{"formula": "AlIn₃N₂Sb₂", "sg": "Pmm2, #25", "xc": "PET-OMAD-S (machine-learned potential)", "mean atomic volume [Å³ per atom]": 21.9}
{"formula": "PbSnSeS", "sg": "P4/mmm, #123", "xc": "PBEsol", "mean atomic volume [Å³ per atom]": 26.0}
{"formula": "Zn₂Cd₂Se₂TeS", "sg": "P3m1, #156", "case": "m/n superlattice, m = 1, n = 1", "xc": "PBEsol", "mean atomic volume [Å³ per atom]": 25.7}
{"formula": "CdMnPI", "sg": "P3m1, #156", "xc": "PBE", "mean atomic volume [Å³ per atom]": 23.7}
{"formula": "Th2N2BrCl", "sg": "P21/m", "case": "2 + 2 superlattice", "xc": "PBEsol", "mean atomic volume [Å³ per atom]": 19.6}
{"formula": "TaNbAsP", "sg": "Pmm2", "case": "1 + 1 superlattice", "xc": "PBE", "mean atomic volume [Å³ per atom]": 16.8}
{"formula": "palladium diarsenide", "sg": "C2/c, #15", "xc": "MACE-MPA-0 (machine-learned potential)", "mean atomic volume [Å³ per atom]": 20.4, "experimental value": "PdAs2 (Pa-3): volume 17.87 Å³/atom (diffraction)"}
{"formula": "Mg₂Co₂N (magnesium cobalt nitride)", "sg": "P4/mmm, #123", "xc": "PBE", "remark": "not the ground state", "mean atomic volume [Å³ per atom]": 13.2}